Simulation summary

| Crystal | Symmetry | Theory | Result | experiment |
|---|---|---|---|---|
| Al9 La1 Y2 | R-3m | r²SCAN | average volume per atom 19.9 Å³/atom | - |
| C1 Ta1 | P63/mmc | r2SCAN+rVV10, from the optical spectrum | intraband plasma energy ħω_p 3.93 eV | C1 Ta1 (Fm-3m): plasma energy 7.9 eV (fit to optical phase data) |